Simulation summary

When rutile GeO2 (P42/mnm) (+1.6% uniaxial strain along [001], other dimensions held) is calculated with revPBE0, the theoretical VBM–CBM gap is 4.16 eV. Measurements on unstrained GeO2 (rutile, P42/mnm) find a band gap of 4.68 eV (10 K, optical absorption). We ran r2SCAN meta-GGA on Cr2FeMo (Fm-3m) (remark: not the ground state; doubtful) and found that its lowest ω_opt(Γ) (< 0 if imaginary) is 230.9 cm^-1. When BaIrRhO6 (P312) (-0.5% uniaxial strain along [0001]) is calculated with r2SCAN meta-GGA, the theoretical VBM–CBM gap is 0.00 eV. We ran MS-PBEl on B1 ScSe and found that its theoretical VBM–CBM gap is 0.00 eV.